According to r²SCAN+rVV10, V2Re2STe7 (space group P3m1, trigonal) has a theoretical bandgap of 0.00 eV. At the MN15 level, YZnSbO (space group P4/nmm, tetragonal) shows a theoretical bandgap of 2.03 eV. According to BEEF-vdW, Zr5TaSi4 (space group P4/m, tetragonal) has a theoretical bandgap of 0.00 eV. According to HLE17, B11 TiAg (uniaxial strain ∥ [110]: -1.6%) has a theoretical bandgap of 0.00 eV. According to HSE06+D3, InGaAlTe3 (space group Cm, monoclinic) (ε_biax = +2.4% in the (001) plane, all other strains zero) has a theoretical bandgap of 1.74 eV. According to PBEsol, MnFe5Ga4 (space group P4/mmm, tetragonal) has a theoretical bandgap of 0.00 eV. According to HSE06, Ta2Si (space group I4/mcm, tetragonal) has a theoretical bandgap of 0.00 eV. As measured, Ta2Si (I4/mcm) has a band gap of 0 eV (metallic, no gap). At the HSE06 level, Cs2SrTe2O8 (space group R-3m, rhombohedral) shows a theoretical bandgap of 4.76 eV. At the r²SCAN+rVV10 level, FeGaAl (space group I4mm) (at 8 GPa) shows a theoretical bandgap of 0.27 eV. According to rev-vdW-DF2, TiSnPtS6 (space group Cm, monoclinic) has a theoretical bandgap of 0.78 eV. According to r2SCAN, Rh8CuNi (space group P4/mmm) (at 8 GPa) has a theoretical bandgap of 0.00 eV. At the HSE06 level, C14 Laves phase TiCr2 (under biaxial strain of -0.75% in the (10-10) plane) shows a theoretical bandgap of 0.00 eV. At the B3PW91 level, rhombohedral KNbO3 (under biaxial strain of -1% in the (10-10) plane) shows a theoretical bandgap of 3.42 eV. At the HSE06+D3(BJ) level, Ti2SnPtS8 (space group P2/m) (+1% biaxial strain in the (001) plane, other dimensions held) shows a theoretical bandgap of 0.50 eV. According to HSE06, PbSnO3 (space group I4/m) (at 5 GPa) has a theoretical bandgap of 2.66 eV. As measured, PbSnO3 (Fd-3m) at ambient pressure has a band gap of 2.8 eV (powder, UV-vis diffuse reflectance). At the PBEsol level, BaYCu2Ge2 (space group P-3m1) shows a theoretical bandgap of 0.00 eV. At the optB88-vdW level, BaMgAu2Zn (space group C2, monoclinic) shows a theoretical bandgap of 0.00 eV. According to PBEsol+D3(BJ), Al8Pb (space group I4/mmm) (on the lattice of Al8Ge) has a theoretical bandgap of 0.00 eV. According to HSE12s, Hf3SeTe5 (space group P3m1, trigonal) has a theoretical bandgap of 0.00 eV. According to rVV10, C7H7ClO4 (space group P-1) (+4.5% biaxial strain in the (010) plane, other dimensions held) (remark: doubtful: the cell isn't fully relaxed) has a theoretical bandgap of 2.76 eV. According to GW (G₀W₀@r²SCAN), CsBiS2 (space group R3m, rhombohedral) (in the unit cell of CsBiSe2) has a theoretical bandgap of 1.88 eV. When unstrained CsBiS2 (γ) is measured, the band gap is 1.1 eV. At the r2SCAN level, Pb3Sn2Se5 (space group I4/mmm, tetragonal) (remark: doubtful: the gap is so narrow that the bands may be crossed or inverted) shows a theoretical bandgap of 0.05 eV. At the SCAN level, Mg2Ga2O5 (space group P63/mmc, hexagonal) (in the unit cell of Mg2In2O5) shows a theoretical bandgap of 1.77 eV. According to HISS, Pt2NiSi3 (space group R3m, rhombohedral) has a theoretical bandgap of 0.00 eV.